Computed values

[MS-B86bl] HfFeNiSi2 [I-4m2, No. 119], -0.8% uniaxial strain parallel to [001]: mean atomic volume = 13 Å^3/atom
[AM05] VPd2 [Immm, No. 71], -0.8% uniaxial strain parallel to [001]: mean atomic volume = 14 Å^3/atom; vs experiment: unstrained VPd2 (Immm): volume 14.18 Å³/atom (diffraction)
[r2SCAN-L] HfZrO4 [Cmmm, No. 65], under biaxial strain of +0.5% in the (100) plane: mean atomic volume = 13 Å^3/atom
[DFT (PBEsol)] K3Sc3Se2STe3 [Cm, No. 8], +0.8% uniaxial strain parallel to [100]: mean atomic volume = 28 Å^3/atom